DFT results

Compound	Space group	Case	Theory	Remark	Result	lab value
In3BN2P2	P3m1	-	r2SCAN meta-GGA	-	volume 17.1 Å³/atom	-
BrI	Cmcm, no. 63	-3% biaxial strain in the (001) plane	HSE06+D3	-	calculated band gap 2.23 eV	-
MgZn₃S₂Te₂	R3m, no. 160	-	r2SCAN meta-GGA	-	calculated band gap 0.95 eV	-
AgZnGaSe₃	Cm, no. 8	-	r2SCAN meta-GGA	-	volume 24.2 Å³/atom	-
CoPd₃Au₂Sn₈	Pm, no. 6	-	AM05	-	density of states within about 0.4 eV of the Fermi level 0.425 states/eV per atom	-
BaNbAs2	R-3m	-	DFT (PBEsol)	-	elastic Debye temperature 292.5 K	-
La2Co4InGa3	P-4m2	-0.5% uniaxial strain along [001]	r2SCAN meta-GGA	-	density of states within about 0.2 eV of the Fermi level 0.609 states/eV per atom; energy relative to the unstrained cell 0.185 meV/atom; uniaxial stress, positive in tension -0.648 GPa	-
BaTaIrO₆	P312, no. 149	-	SCAN+rVV10	-	formation energy -2.29 eV/atom	-
TaNi₇	Fm-3m, no. 225	-	revTPSS	-	density of states within about 0.2 eV of the Fermi level 1.093 states/eV per atom; spin polarisation near the Fermi level -52.35 %; largest spin moment on one atom 0.828 μB	-
rhombohedral As	-	+3% uniaxial strain along [11-20]	DFT-LDA	-	volume 20.6 Å³/atom	unstrained As (R-3m): volume = 21.53 Å³/atom (diffraction)
MgBe₃Ge₄P₈	C2, no. 5	-	PET-OMat-S (machine-learned potential)	-	volume 18.9 Å³/atom	-
Li₂HgSiSe₃Te	P1, no. 1	P1 order with 50% unlike pairs	DFT (PBEsol)	-	hole mass (harmonic mean over directions) 0.702 m_e; energy relative to the Cm order 7.677 meV/atom	-
Ni₅S	P-1, no. 2	on the lattice of Pd5S	mBEEF	doubtful: the cells may differ in a second way, such as a distortion that only some of them made, so their differences needn't come from the stated change	net magnetic moment 0.61 μB/atom	-
In₃Ga₃PSb₅	Pmm2, no. 25	-3.6% biaxial strain in the (001) plane	N12-SX	-	calculated band gap 0.00 eV	-
NaBaCdSb	F-43m, no. 216	-	PET-OMat-S+D3(BJ) (machine-learned potential)	-	volume 31.8 Å³/atom	-
Li2PdS2	Cmc21	-	vdW-DF-C09	-	hole mass (harmonic mean over directions) 0.870 m_e	-